Sn3ZrS8 (space group P2/m), 2D sheet, 1L by PBE+D3(BJ) => enthalpy of formation -0.72 eV/atom
Hf2SSe3 (space group P-3m1) by PET-OMat-S+D3(BJ) (machine-learned potential) => enthalpy of formation -1.43 eV/atom
SnCuO2 (space group P4mm) by PBE+D3(BJ) => enthalpy of formation -0.82 eV/atom
Co5Y (space group P6/mmm) by GGA-PBEsol => enthalpy of formation -0.08 eV/atom
Al6AsNSb4 (space group P3m1) by PET-OMAD-S (machine-learned potential) => enthalpy of formation -0.08 eV/atom
SnTl2F6 (space group P-3m1) by PBE+SOC (remark: doubtful: it includes the strain energy of another functional's geometry) => enthalpy of formation -2.25 eV/atom
ScBSe3 (space group I-4m2) by r²SCAN (remark: doubtful: it includes the strain energy of another functional's geometry) => enthalpy of formation -0.80 eV/atom
D022 titanium trialuminide by GGA-PBE (remark: doubtful: it includes the strain energy of another functional's geometry) => enthalpy of formation -0.39 eV/atom; vs observed: formation enthalpy = -142.26 kJ/mol (298 K)
Cd3Mg3SeTe5 (space group P3m1) by GGA-PBE => enthalpy of formation -0.70 eV/atom
ordered Mg0.5Zn1.5Sn0.5Si0.5O4 (space group R3m) by GGA-PBEsol => enthalpy of formation -1.92 eV/atom
ordered Sr0.5Ca0.5RuO3 (space group I-42m) by r²SCAN (remark: doubtful: it includes the strain energy of another functional's geometry) => enthalpy of formation -2.06 eV/atom
MgCdSe2 (space group P63mc) by RPBE (remark: doubtful: it includes the strain energy of another functional's geometry) => enthalpy of formation -0.94 eV/atom
ordered Ba0.5Sr0.5Hf0.75Zr0.25O3 (space group P4mm) by GGA-PBE (remark: doubtful: it includes the strain energy of another functional's geometry) => enthalpy of formation -3.51 eV/atom
Sn4Pd (space group Ccce) by r²SCAN => enthalpy of formation -0.15 eV/atom; vs observed: formation enthalpy = -135 kJ/mol
AlGa3In3BN8 (space group Cm) by PET-MAD-S 1.6 (machine-learned potential) => enthalpy of formation -0.41 eV/atom
beta-indium(II) selenide by LDA (remark: doubtful: it includes the strain energy of another functional's geometry) => enthalpy of formation -0.47 eV/atom; vs observed: InSe (phase not stated): formation enthalpy = -28 kcal/mol (298 K)
ordered W0.5Mo0.5S1.5Te0.5 (space group Pmn21) by MACE-MPA-0+D3(BJ) (machine-learned potential) => enthalpy of formation -0.73 eV/atom
GaCu3 (space group P63/mmc) by PW91 => enthalpy of formation -0.09 eV/atom
yttrium orthoniobate (YNbO4) (space group P2/c) by BLYP (remark: doubtful: it includes the strain energy of another functional's geometry) => enthalpy of formation -3.36 eV/atom
Hf3ZrMo2N6 (space group R3) by r2SCAN+SOC (remark: doubtful: it includes the strain energy of another functional's geometry) => enthalpy of formation -1.15 eV/atom
ordered Mg0.5Zn0.5Cl2 (space group C2/m) by PBE+D3 (remark: doubtful: it includes the strain energy of another functional's geometry) => enthalpy of formation -1.58 eV/atom
ilmenite-type zinc tin trioxide by PBE+D3(BJ) (remark: doubtful: it includes the strain energy of another functional's geometry) => enthalpy of formation -1.59 eV/atom
TaYCl8 (space group P2) by PBE+D3(BJ) => enthalpy of formation -1.77 eV/atom
ordered NiSi0.5Ge0.5 (space group Pmc21) by r²SCAN (remark: doubtful: it includes the strain energy of another functional's geometry) => enthalpy of formation -0.35 eV/atom